First-principles data

According to MACE-MPA-0 (machine-learned potential), PbSiCSn (space group P3m1) (remark: without LO-TO splitting) has a highest zone-center phonon of 708 cm-1.
According to PBEsol, ZnO (space group P42/mnm) has an elastic constant C33 of 232.4 GPa, an elastic constant C44 of 31.93 GPa, a Poisson's ratio (Hill average) of 0.384, a longitudinal speed of sound in a polycrystal of 5.703 km/s, a transverse speed of sound in a polycrystal of 2.476 km/s and an elastic Debye temperature of 360.5 K. In experiments on ZnO (P63mc), the longitudinal speed of sound is 6350 m/s, the transverse speed of sound is 2.84 km/s (Voigt-Reuss-Hill average of measured elastic constants) and the Debye temperature is 416 K. In experiments on ZnO (wurtzite, P63mc), the Poisson's ratio is 0.353 (single crystal, 298 K, Hill average from single-crystal constants, ultrasonic pulse).
At the PBE level, paraelectric lithium metaniobate shows a volume of 10.8 Å³/atom. Measurements on it find a volume of 10.29 Å³/atom (diffraction).
At the rigid-ion Morse (force field) level, tetragonal rutile tin(IV) oxide (under uniaxial strain of -2% in the [001] direction) shows a volume of 11.9 Å³/atom. Experimentally, unstrained SnO2 (P42/mnm) has a volume of 11.92 Å³/atom (diffraction).